Computed values

r2SCAN run on rhombohedral CsTlPb2F6 (space group R3), neutral lead vacancy (site 1 of 2), 30-atom cell, chemical potentials of the pure elements (remark: doubtful: it includes the strain energy of another functional's geometry) finished: formation enthalpy = 4.51 eV
r2SCAN run on AlB2-type molybdenum diboride (11-20), film thickness 10.6 Å finished: density of states within about 0.2 eV of the Fermi energy = 0.479 states/eV per atom
PBE run on monoclinic In5AlP2As4 (space group Pm), neutral aluminum-on-indium antisite defect (site 3 of 5), periodic cell with 24 atoms finished: computed gap between the highest occupied and lowest unoccupied levels = 0.051 eV
rev-vdW-DF2 run on monoclinic ordered In0.6Ga0.4Te0.6Se0.4 (space group C2/m) (remark: doubtful: it includes the strain energy of another functional's geometry) finished: enthalpy of formation = -0.34 eV per atom
LDA run on TiMo, (010)-oriented slab, thickness ≈ 9 Å, indexed as {110} in the underlying cubic cell, Nb substituted for the outermost Ti finished: density of states within about 0.2 eV of the Fermi energy = 0.964 states/eV per atom
PBE+D4 run on rhombohedral calcium nitride bromide (space group R-3m), neutral nitrogen vacancy, +2.25% biaxial epitaxial strain on (0001) (ordered-phase indexing), 28-atom simulation cell finished: computed gap between the highest occupied and lowest unoccupied levels = 0.000 eV
r2SCAN run on Si3GeSn2 (space group Cm), (010) surface, 4.1 Å film, hydrogen-capped finished: ionisation energy = 5.13 eV
r2SCAN run on trigonal platinum dibismuthide (space group P31m) finished: unit cell dimension a = 6.629 Å, lattice constant c = 6.343 Å [measured: a = 6.571, c = 6.171 Å (trigonal layered, noncentrosymmetric P31m, single crystal, single-crystal X-ray diffraction)]
PBE run on NiAs-type VP (space group P63/mmc), (10-10) surface, 8.0 Å film finished: work function φ = 4.75 eV
PBEsol run on Sn3SeTe2 (space group P-3m1), (11-20) surface, 8.9 Å film finished: computed E_g (direct) = 0.690 eV
PBE run on rhombohedral AgAl (11-20) (space group R-3m), film thickness 4.4 Å finished: mean nearest-neighbor separation = 2.802 Å, separation of the film's two opposite outermost atomic planes = 2.981 Å, separation of the closest pair of atoms = 2.794 Å
PBE run on FeB-type TiSi (space group Pnma), (100) surface, 6.5 Å film (remark: doubtful) finished: density of states within about 0.2 eV of the Fermi energy = 0.592 states/eV per atom
EAM (force field) run on CoNiAl2 (space group Cmcm) finished: compression modulus = 162 GPa
PBE+D3(BJ) run on trigonal ordered Hf0.2Ti0.8Se2 (space group P-3m1), neutral titanium vacancy (site 1 of 2), periodic cell with 45 atoms finished: density of states within about 0.4 eV of the Fermi energy = 0.416 states/eV per atom
MACE-MPA-0 (machine-learned potential) run on orthorhombic NbW2Mo2 (space group Fmmm) finished: wavenumber of the lowest-lying optical phonon at the Brillouin zone centre (negative if imaginary) = 68.74 1/cm
PBE+D3(BJ) run on 1T'-tantalum ditelluride, neutral interstitial oxygen, periodic cell with 27 atoms finished: maximum atomic displacement in the host lattice = 0.594 Å
r2SCANh run on orthorhombic ordered W0.25Mo0.75S2 (space group Pmm2) finished: computed largest spacing between adjacent energy levels near the Fermi level = 1.345 eV, computed gap between the highest occupied and lowest unoccupied levels = 1.345 eV
revPBE+D3(BJ) run on monoclinic Au3CuSn4 (100) (space group C2/m), film thickness 5.4 Å finished: density of states within about 0.2 eV of the Fermi energy = 0.484 states/eV per atom
PBE run on orthorhombic SrZn2Si2 (010) (space group Imm2), film thickness 4.4 Å finished: work function φ = 3.83 eV
PBE run on CrIrCoPb (space group F-43m) finished: unit cell dimension a = 6.300 Å, calculated density = 13.55 g/cm3, mean nearest-neighbor separation = 2.728 Å, separation of the closest pair of atoms = 2.728 Å
PET-OMat-S (machine-learned potential) run on orthorhombic Ru2Ni3Si10 (space group Immm) finished: VRH shear modulus G = 40.24 GPa, modulus of elasticity (Hill average) = 111.1 GPa, largest normal-mode wavenumber at the simulation cell's Brillouin-zone center = 367.2 1/cm, Poisson's ratio (Voigt–Reuss–Hill average) = 0.381, longitudinal sound velocity v_l (polycrystalline) = 6.346 km/s, polycrystalline shear wave velocity = 2.785 km/s
r2SCAN run on tetragonal GePb2 (100) (space group I-4m2), film thickness 9.3 Å finished: work function φ = 3.92 eV
PBE run on L10 NiZn (110), film thickness 11.5 Å finished: mean nearest-neighbor separation = 2.492 Å, separation of the film's two opposite outermost atomic planes = 9.750 Å, separation of the closest pair of atoms = 2.439 Å
PBEsol run on trigonal In2AlSb2As (11-20) (space group P3m1), film thickness 4.4 Å finished: mean nearest-neighbor separation = 2.603 Å, separation of the film's two opposite outermost atomic planes = 3.104 Å, separation of the closest pair of atoms = 2.435 Å
HSE06@PBE run on rhombohedral ordered Sn0.5Ge0.5S0.5Se0.5 (11-20) (space group R3m), film thickness 4.0 Å finished: ionisation energy = 5.26 eV
PET-OMat-S (machine-learned potential) run on W3MoTe8 (space group Pm), As substituting for Te (site 8 of 8), 1 in 16 (remark: doubtful: it includes the strain energy of another functional's geometry) finished: substitution energy E_sub = 0.56 eV
PBE run on tantalum disulfide, niobium incorporated on the tantalum sublattice in a sheet, at an equibiaxial in-plane strain of +4%, 1 of every 12 replaced finished: work function φ = 6.02 eV
SCAN run on ordered BiSbSe1.5Te1.5, isolated sheet (remark: doubtful) finished: electron affinity (EA) = 4.82 eV
PBEsol run on cubic VCoSi (space group F-43m) finished: direction-averaged hole mass m_h (harmonic mean) = 0.688 m0
PBE+D3(BJ) run on orthorhombic Ga2AlAs3 (space group Imm2) finished: computed E_g (direct) = 0.841 eV
LDA run on hexagonal ZrCo6Si5Ge (space group P6mm) (remark: doubtful: the average over energy may be far from the value at the Fermi level itself, and can even change the other way) finished: density of states within about 0.4 eV of the Fermi energy = 0.608 states/eV per atom
LDA run on monoclinic Be3ZnSTeSe2 (010) (space group Cm), film thickness 15.2 Å finished: ionisation energy = 5.90 eV